Simulation summary

With MACE-MPA-0 (machine-learned potential), we obtain for Sr2ZrSnO6 [P4/mmm] a formation energy of -2.85 eV per atom.
Calculations on 1T-tantalum disulfide with optB88-vdW (remark: doubtful: it includes the strain energy of another functional's geometry) yield a formation energy of -1.27 eV per atom. Experiment gives TaS2 (P63/mmc) a formation enthalpy of -354 kJ/mol (powder, Kubaschewski's thermochemical tables).
Calculations on Y4GaN5 [R-3m] with MACE-MPA-0 (machine-learned potential) yield a formation energy of -1.35 eV per atom.
Calculations on La2BiAlO6 [R-3] with SevenNet-l3i5 (machine-learned potential) yield a formation energy of -2.69 eV per atom.
Calculations on NbSnO4 [P2/c] with PBE (remark: doubtful: it includes the strain energy of another functional's geometry) yield a formation energy of -2.09 eV per atom.
Calculations on Ta2MoCd [Fm-3m] with r2SCAN+SOC yield a formation energy of 0.24 eV per atom.
With PET-OMat-S+D3(BJ) (machine-learned potential), we obtain for ZnHgI4 [P-4m2] a formation energy of -0.70 eV per atom.
Calculations on Cd2SeTe [R-3m] with PBEsol yield a formation energy of -0.35 eV per atom.
Calculations on L12 AuCu3 with PBEsol yield a formation energy of -0.03 eV per atom. As measured, it has a formation enthalpy of -0.07372 eV/atom (quoted from Orr).
Calculations on MgLa2TiO6 [P4/mmm] with SevenNet-l3i5 (machine-learned potential) yield a formation energy of -3.16 eV per atom.
With PBEsol, we obtain for MoRe3S4Te4 [R3m] a formation energy of -0.49 eV per atom.
With r2SCAN, we obtain for Ta2NbN3 [P63/mmc] (remark: doubtful: it includes the strain energy of another functional's geometry) a formation energy of -1.11 eV per atom.
Calculations on Ba2ZrHfO6 [Fm-3m] with PBEsol yield a formation energy of -3.44 eV per atom.
With TPSS, we obtain for Hf3ZrN4 [Imm2] (remark: doubtful: it includes the strain energy of another functional's geometry) a formation energy of -1.82 eV per atom.
Calculations on barium indate [I4/mmm] with MACE-MPA-0 (machine-learned potential) yield a formation energy of -2.05 eV per atom.
With PBEsol, we obtain for Zn2CdHgTe4 [Cm] a formation energy of -0.33 eV per atom.